First-principles data

Crystal & Symmetry & Case & Functional & Result & lab value \\
\hline
C2F4 (tetrafluoroethylene) & No. 14 & - & HSE06+D3 & lattice parameter along the a axis 4.474 Å; b 6.224 Å; c 6.319 Å; calculated density 2.148 g/cm^3; average distance from each atom to its closest neighbor 1.318 Å; cell angle beta (conventional cell) 118.5 degrees & - \\
TiCo6Ge6 & No. 191 & uniaxial strain ε = -1.5% along [0001] & r2SCAN & lattice parameter along the a axis 5.011 Å; c 7.488 Å; calculated density 8.537 g/cm^3; average distance from each atom to its closest neighbor 2.394 Å; minimum first-shell coordination distance d_min of Ti 2.497 Å; maximum first-shell bond length around titanium 3.125 Å & - \\
CaC4O4 (calcium squarate) & No. 141 & - & HSE06 & lattice parameter along the a axis 6.936 Å; c 10.24 Å; calculated density 2.050 g/cm^3; average distance from each atom to its closest neighbor 1.367 Å; minimum first-shell coordination distance d_min of C 1.203 Å; maximum first-shell bond length around carbon 1.254 Å & a = 6.878, c = 10.201 Å (SrADC type, tetragonal, 300 K, X-ray diffraction) \\
Te2Se & No. 186 & - & HSE06+D3 & lattice parameter along the a axis 4.040 Å; c 12.80 Å; calculated density 6.135 g/cm^3; average distance from each atom to its closest neighbor 2.871 Å; minimum first-shell coordination distance d_min of Se 2.818 Å; maximum first-shell bond length around selenium 2.818 Å & - \\
Zr3Ti2Si3 & No. 63 & (100) plane strained biaxially by +0.5% & r2SCAN & lattice parameter along the a axis 3.771 Å; b 11.35 Å; c 13.45 Å; calculated density 5.234 g/cm^3; average distance from each atom to its closest neighbor 2.605 Å; minimum first-shell coordination distance d_min of Zr 2.791 Å & - \\
C5H8NO3PS & No. 14 & - & r2SCAN+D3(BJ) & lattice parameter along the a axis 7.770 Å; b 10.85 Å; c 9.038 Å; calculated density 1.690 g/cm^3; average distance from each atom to its closest neighbor 1.157 Å; cell angle beta (conventional cell) 95.12 degrees & - \\
rock salt cadmium sulfide & - & (111) plane strained biaxially by +2.4% & HSE06 & lattice parameter along the a axis 5.510 Å; calculated density 5.745 g/cm^3; average distance from each atom to its closest neighbor 2.755 Å; minimum first-shell coordination distance d_min of S 2.755 Å; maximum first-shell bond length around sulfur 2.755 Å; relative change in the (111) interplanar spacing -2.077 % & unstrained CdS (Fm-3m): a = 5.464 Å (powder); unstrained CdS (wurtzite, zincblende): density = 4.82 g/cm³ (300 K) \\
TaNb3N4 & P21/m & at 3 GPa & PBEsol & lattice parameter along the a axis 6.199 Å; b 4.342 Å; c 6.945 Å; calculated density 10.24 g/cm^3; average distance from each atom to its closest neighbor 2.131 Å & - \\